Within PBEsol, Cd substituting for Zn in ilmenite-type ZnSnO3 in R-3 (1 in 8) is found to have a lattice constant a of 5.343 Å, a lattice constant c of 14.14 Å, a mean distance from the doped site to its 6 nearest neighbours of 2.285 Å and a change in volume per atom of 1.756 %.

Within HSE06, an Al2NP(11-20) slab in P3m1 (5.2 Å film) is found to have an ionization potential of 5.88 eV.

ZrSi2N4 in P21/m was studied in PBE (remark: doubtful: it includes the strain energy of another functional's geometry), where its energy of formation equals -1.09 eV per atom.

Cd2HfZrO6 in R3 was studied in PBE (remark: doubtful: it includes the strain energy of another functional's geometry), where its energy of mixing from CdZrO3 and CdHfO3 in the R3c structure equals 0.182 meV/atom.

Within LDA, As_{Te} (next to 3 Sb) in ScGe2SbTe5 in P3m1 (1 in 20) is found to have a calculated gap between filled and empty levels of 0.000 eV.

Within PBE, Au_{Ru} in RuAl2 in I4/mmm (1 in 9) is found to have a lattice constant a of 3.196 Å, a lattice constant c of 8.390 Å, a mean distance from the doped site to its 14 nearest neighbours of 2.860 Å and a change in volume per atom of 1.876 %.

Within PBE, B20 RuGe in P213 is found to have a volume of 14.6 Å³ per atom.

a TiCuAl4(100) slab in P4/nmm (6.0 Å film) was studied in PBE, where its surface energy equals 1.09 J/m².

Within PBEsol, the (110) surface of Li3Ag in Fm-3m (9.1 Å film) is found to have a mean distance to the nearest neighbour of 2.745 Å, a distance between the film's outermost nuclei of 7.447 Å and a shortest distance between two atoms of 2.709 Å.

Within PBE+D3(BJ), Sb_{Sn} in 2H-stannic sulfide (under -1.2% of biaxial strain in the (0001) plane, 1 in 9) (remark: doubtful) is found to have a net spin moment of the cell of 0.480 μB and a largest spin moment on one atom of 0.073 μB.

L12 PtNi3 was studied in SevenNet-l3i5 (machine-learned potential), where its energy of formation equals -0.09 eV per atom.

A (110)-oriented film of MnCo2Si (about 8 Å thick, with Rh for the outermost Co) was studied in PBEsol, where its mean distance to the nearest neighbour equals 2.394 Å, its height between the outermost atoms equals 6.820 Å and its distance from a replaced site to the nearest atom of the rest of the film equals 2.398 Å.

a Pb3CdS4(11-20) slab in R-3m (8.3 Å film) was studied in PBE, where its calculated band gap equals 1.65 eV.

Within PBEsol, a (100)-oriented film of Ti2Mo3 (about 13 Å thick ({211} on the underlying cubic axes), with Nb for the outermost Ti) is found to have a mean distance to the nearest neighbour of 2.615 Å, a height between the outermost atoms of 11.19 Å and a distance from a replaced site to the nearest atom of the rest of the film of 2.549 Å.

Within PBE, neutral B_{i} in TiNbRu4Al2 in R-3m (32-atom cell, from the pure elements) is found to have a defect formation energy of 1.05 eV.

When AlN (F-43m) is measured, the smallest direct gap is 5.93 eV (film, spectroscopic ellipsometry). Within HSE03, cubic aluminium nitride in F-43m is found to have a calculated smallest direct gap of 5.041 eV.

Within optB88-vdW, WTiSe2Te2 in P-6m2 is found to have a density of states within about 0.4 eV of the Fermi level of 0.437 states/eV per atom.

Within LDA, ZrSeTe in P3m1 is found to have a density of states within about 0.2 eV of the Fermi level of 0.265 states/eV per atom and a mean Fermi velocity of 4.278 10⁵ m/s.

Within r2SCAN, WSiC2 in P3m1 is found to have a density of states within about 0.4 eV of the Fermi level of 0.278 states/eV per atom.

Within PBE, Au substituting for Cd in CsCdF3 in R-3m (under +3% of biaxial strain in the (111) plane (on the ordered crystal's own axes), 25% Au) is found to have a net spin moment of the cell of 1 μB and a largest spin moment on one atom of 0.596 μB.

The (110) surface of LaNiSi in I41md (4.4 Å film) was studied in PBEsol (remark: doubtful: it includes the strain energy of another functional's geometry), where its surface energy equals 1.33 J/m².

The (11-20) surface plane of manganese bismuthide (MnBi) in P63/mmc (4.2 Å film) was studied in MS2 (remark: doubtful: it includes the strain energy of another functional's geometry), where its surface energy equals 0.81 J/m².

Within PET-OMAD-S (machine-learned potential), a Li2Ga(010) slab in Cmcm (4.7 Å film) is found to have a surface energy of 1.05 J/m².

Within SevenNet-0 (machine-learned potential), MnNiTiO4 in Imma (remark: not the ground state) is found to have a transverse speed of sound in a polycrystal of 3.254 km/s and an elastic Debye temperature of 485.7 K.

Within MACE-MPA-0 (machine-learned potential), Fe2CoPt2Mn2Ni in C2/m is found to have a bulk modulus of 173 GPa.

NiAl7 in I4/mmm was studied in PBE, where its density of states within about 0.4 eV of the Fermi level equals 0.347 states/eV per atom.

W substituting for Zr (next to 10 Si and 4 Zr) in HfZr3Si8 in C222 (16.7% W) was studied in PBE, where its density of states within about 0.4 eV of the Fermi level equals 0.295 states/eV per atom.

Within PBE, a (11-20)-oriented film of AuAg (about 9 Å thick ({110} on the underlying cubic axes)) is found to have a work function of 4.56 eV.

Ag_{Hg} in Cd3HgS4 in Amm2 (1 in 4) was studied in PBEsol, where its substitution energy equals 0.96 eV.

Within r2SCAN, a SnSi3(11-20) slab in P3m1 (8.0 Å film, hydrogen-capped) is found to have an ionization potential of 4.89 eV.

An isolated sheet of nickel monoselenide (NiSe) in P4/nmm (4 layers) was studied in PBE+D3(BJ), where its work function equals 4.84 eV.

a rock-salt scandium monosulphide(001) slab (7.7 Å film) was studied in LDA, where its work function equals 3.06 eV.